Simulation summary

crystal	space group	system	theory	volume per atom [Å3/atom]	measured
ZnHOF	R3m	started as Cm	DFT-PBEsol	10.0	ZnHOF (Pnma): volume 9.38 Å³/atom (diffraction)